- Zr4CoPt [I422]: r2SCAN+rVV10 enthalpy of formation -0.49 eV atom⁻¹
- Ag2AlF5, (010) thin film, thickness: approx. 14 Å, indexing: ordered cell, substitution: Br for outermost F: PBEsol+D3 ionization potential (IP) 6.29 eV
- ZrRhAs [F-43m]: PET-OMat-S (machine-learned potential) (remark: without LO-TO splitting) highest-frequency Γ mode without LO–TO splitting 216 cm-1
- ordered GaP0.2As0.4Sb0.4 [Cm]: r²SCAN hole conductivity effective mass (directional harmonic mean) 0.102 m0
- VPt3S2Se6, P-for-S substitution (next to 3 Pt) in a sheet, 1 in every 6 substituted: GGA-PBEsol work function φ 5.01 eV
- Hf2CN4 [P-3m1]: rMS-RPBEl (remark: doubtful: it includes the strain energy of another functional's geometry) enthalpy of formation -1.00 eV atom⁻¹
- VAu (010) [P21/m], d_slab = 4.1 Å: HSE computed bandgap 0.00 eV
- MgHfNiCu (110) [F-43m], d_slab = 4.4 Å: r²SCAN N(E) within ~0.2 eV of EF 0.833 states/eV per atom
- Cs2P3 [Fmmm]: rSCAN (remark: doubtful: it includes the strain energy of another functional's geometry) enthalpy of formation -0.58 eV atom⁻¹
- CdI2-type titanium ditelluride, Sb-for-Ti substitution, 1 in every 9 substituted: r2SCAN+D3(BJ) N(E) within ~0.4 eV of EF 0.424 states/eV per atom
- TiNbO4 [I41md]: HSE (remark: doubtful: it includes the strain energy of another functional's geometry) enthalpy of formation -2.85 eV atom⁻¹
- BaLaSi2 [P21/m], Hf-for-Ba substitution, 1 in every 8 substituted: HSE N(E) within ~0.4 eV of EF 0.536 states/eV per atom
- WNi3 (100) [I4/mmm], d_slab = 5.3 Å: mBEEF work function φ 4.84 eV
- theta-TaN [P-6m2]: r²SCAN B0 361 GPa; vs measured: bulk modulus 369 GPa (powder, synchrotron XRD in a diamond anvil cell to 41 GPa)
- SrRuPF (100) [P4/nmm], d_slab = 4.0 Å: HISS ionization potential (IP) 4.26 eV
- AuCoF6, Ni-for-Co substitution in a sheet, 1 in every 4 substituted: r²SCAN highest spin moment of any atom 3.005 Bohr magnetons